Computed values

According to PBEsol, BiVO$_{2}$(SeO$_{3}$)$_{2}$ (P2$_{1}$/c) has a lattice parameter along the a axis of 6.800 Å, a lattice constant b of 7.123 Å, a unit-cell edge length c of 27.094 Å and an interaxial angle β of 90.50 °. At the HSE06+D3 level, B2 HfCo (Pm$\bar{3}$m) shows a formation energy from the elements of -0.52 eV/atom. Experiment gives it a formation enthalpy of -95 kJ/mol (experimental value quoted from Guo and Kleppa). At the OFR2 level, Na5Al3F14 (P4/mnc) shows a formation energy from the elements of -3.21 eV/atom. Measurements on it find a formation enthalpy of -7580 kJ/mol (298 K, thermochemical tables). According to revPBE, C15 GdPt$_{2}$ has a lattice parameter along the a axis of 7.766 Å. Measurements on it find a = 7.577 Å (C15 Cu2Mg type). At the r2SCAN0 level, cubanite (CuFe$_{2}$S$_{3}$) (Pnma) shows a m$_{spin}$(Fe) of 3.67 μ_B. Experimentally, CuFe2S3 (Pnma) has an ordered moment of 3.2 μB (orthorhombic cubanite, single crystal, for Fe, neutron diffraction). At the optB88-vdW level, rock-salt LaSe (Fm-3m) shows a mean atomic volume of 28.4 Å^3/atom. When it is measured, the volume is 27.60 Å³/atom (diffraction). At the optB88-vdW level, α-Fe2O3 (R-3c) shows a m$_{spin}$(Fe) of 3.27 μ_B. As measured, it has an ordered moment of 5 μB (α, corundum, for Fe). At the BLYP level, pyrite FeS2 (Pa-3) shows a G (polycrystalline average) of 112 GPa, an isotropic Young's modulus of 259 GPa, an isotropic Poisson's ratio of 0.155, an elastic constant C$_{11}$ of 318 GPa, an elastic constant C$_{12}$ of 28.7 GPa and an elastic constant C$_{13}$ of 28.7 GPa. Measurements on FeS2 (Pa-3) find a shear modulus of 132.5 GPa (pyrite), a Young's modulus of 286.8 GPa (pyrite, 298 K, average value), a Poisson's ratio of 0.137 (pyrite), a C11 of 360.9 GPa (pyrite, single crystal, approximate, bending and torsion) and a C12 of 31 GPa (single crystal, ultrasonic). According to LC-ωPBE, rhombohedral tetraboron carbide (R$\bar{3}$m) (using the r²SCAN-relaxed structure) has a calculated energy gap of 7.42 eV. As measured, it has a band gap of 2.09 eV (boron carbide, exact stoichiometry not stated; later revised value). At the HSE06 level, double perovskite Ca$_{2}$AlNbO$_{6}$ shows a static k value of 24.5. In the lab, it shows a static permittivity of 30 (dielectric resonator). At the r2SCANh level, alpha-niobium(IV) oxide shows a mean atomic volume of 11.7 Å^3/atom. Experimentally, it has a volume of 11.71 Å³/atom (diffraction). At the DD-RSH-CAM with spin-orbit coupling level, orthorhombic GeS (Pnma) (on the r2SCAN+rVV10 structure) shows a calculated minimum direct energy gap of 1.70 eV. When it is measured, the smallest direct gap is 1.7 eV (single crystal, 20 K, photoreflectance). According to vdW-DF2, tetragonal Na3SbS4 (P-421c) (remark: without LO-TO splitting) has an ω$_{max}$(Γ) of 345 cm⁻¹. According to PBE0, farringtonite Mg3(PO4)2 (P21/c) has a calculated energy gap of 7.85 eV. According to SCAN, antifluorite disodium telluride has a mean atomic volume of 31.6 Å^3/atom. When it is measured, the volume is 32.42 Å³/atom (diffraction). At the rVV10 level, sillenite Bi$_{12}$GeO$_{20}$ shows a bulk modulus B$_{0}$ of 60 GPa. In experiments on it, the bulk modulus is 63.3 GPa.